Computed values

Q: What does OFR2 give for Fe₅Pt₄Co in P4/mmm (remark: doubtful: it includes the strain energy of another functional's geometry)?
A: The formation energy per atom is -0.2 eV atom⁻¹.

Task: estimate the WC result for TcAuF₆ in R3̄ (remark: doubtful: the average over energy may be far from the value at the Fermi level itself, and can even change the other way).
Answer: density of states within about 0.2 eV of the Fermi energy 1.452 states/eV per atom

Task: estimate the DFT (PBEsol) result for WV₃O₈ in P2/m (strained +3.6% in shear between [010] and [001]).
Answer: net spin moment 0.3 μB per atom

Task: estimate the EV93 result for Y₃Ta₂N₅O₂ in I4/mmm (remark: doubtful).
Answer: hole effective mass (harmonic mean over directions) 0.241 m_e

Task: estimate the AM05+SOC result for UAsTe in P4/nmm ((001) plane strained biaxially by +1.5%).
Answer: density of states within about 0.2 eV of the Fermi energy 1.896 states/eV per atom, highest spin moment of any atom 1.645 μB and largest absolute orbital contribution to an atom's magnetic moment 2.787 μB
Measurements on unstrained UAsTe (I4/mmm) find an ordered moment of 1.59 μB (for U, at liquid helium temperature, by neutron diffraction).

Task: estimate the HSE06+D3 result for C₁₈H₁₆Cl₂N₄O₂S₂ in P1̄.
Answer: theoretical minimum direct band gap 3.638 eV

Task: estimate the MACE-MPA-0 (machine-learned potential) result for Ir₂Si₃ in P4̄c2.
Answer: formation energy per atom -0.5 eV atom⁻¹

Q: What does DFT (r2SCAN) give for ilmenite-type ZnSiO₃?
A: The mean atomic volume is 9 Å3/atom.
Experimentally, ZnSiO3 (C2/c) has a volume of 11.05 Å³/atom (diffraction).

Q: What does r2SCAN+D3(BJ) give for CH4P2Se in P21212 (at 0.5 GPa)?
A: The theoretical bandgap is 0.8 eV.

Q: What does r2SCAN+D3(BJ) give for C3H6N10O3 in P1 (at 4 GPa)?
A: The b lattice parameter is 6.730 Å, the c lattice constant is 7.170 Å, the ρ_calc is 2.152 g/cc, the average nearest-neighbor distance is 1.187 Å, the shortest O–neighbor distance in the first coordination shell is 0.994 Å and the change in cell volume is -12.41 %.
Experiment gives C3H6N10O3 (P1) a = 3.994, b = 6.999, c = 7.979 Å (single crystal, 296 K, single-crystal XRD, on the paper's own axes).

Task: estimate the DFT (r2SCAN) result for a two-dimensional crystal of BiOF.
Answer: EA 2.9 eV

Q: What does HSE06+D3(BJ) give for YCuP₂Se₆ in P3̄1c?
A: The theoretical bandgap is 1.8 eV.

Task: estimate the DFT (PBEsol) result for NiRhAl₂ in Imm2.
Answer: formation energy per atom -0.6 eV atom⁻¹

Task: estimate the LAK result for B1 TiC (ε_[110] = -0.5%, uniaxial).
Answer: density of states within about 0.2 eV of the Fermi energy 0.117 states/eV per atom

Q: What does HSE06+D3 give for C₄H₂₀B₄Cl₂N₂O₆ in P1̄ (ε_[010] = +0.8%, uniaxial)?
A: The largest H–ligand distance in the first coordination shell is 1.088 Å.

Q: What does MS-B86bl give for La₅N₄As in Immm?
A: The density of states within about 0.2 eV of the Fermi energy is 0.080 states/eV per atom.

Q: What does SevenNet-l3i5 (machine-learned potential) give for Hf₇Ni₆ in R3̄m?
A: The stiffness matrix element C44 is 5.01 GPa and the ν_H is 0.421.

Q: What does DFT (r2SCAN) give for In₅Ga₃N₄As₄ in R3m?
A: The density of states within about 0.4 eV of the Fermi energy is 0.081 states/eV per atom.

Q: What does hybrid DFT (HSE06) give for Mg₂ScSbN₄ in Pmn2₁?
A: The theoretical minimum direct band gap is 3.661 eV.

Q: What does EV93 give for BaCo₃O₄ in Cmmm?
A: The density of states within about 0.2 eV of the Fermi energy is 0.890 states/eV per atom, the spin polarization near E_F is -77.22 % and the highest spin moment of any atom is 1.351 μB.

Task: estimate the hybrid DFT (HSE06) result for LiBaYICl₅ in P1 (in the LiBaBiICl₅ lattice).
Answer: theoretical bandgap 5.2 eV

Q: What does DFT (PBEsol) give for PtCo₂PdNi₄ in Pmmm (ε_[100] = +1%, uniaxial)?
A: The density of states within about 0.2 eV of the Fermi energy is 1.452 states/eV per atom, the spin polarization near E_F is -76.41 %, the highest spin moment of any atom is 1.787 μB, the strain energy per atom is 0.600 meV/atom and the stress along the uniaxial loading direction (positive for tension) is 1.722 GPa.

Q: What does hybrid DFT (HSE06) give for Y₃ScO₆ in R3 (ε_[0001] = -0.8%, uniaxial)?
A: The avg. transverse strain ε_T is 0.181 %.

Q: What does LAK give for TiPtSn in P6₃/mmc?
A: The formation energy per atom is -0.6 eV atom⁻¹.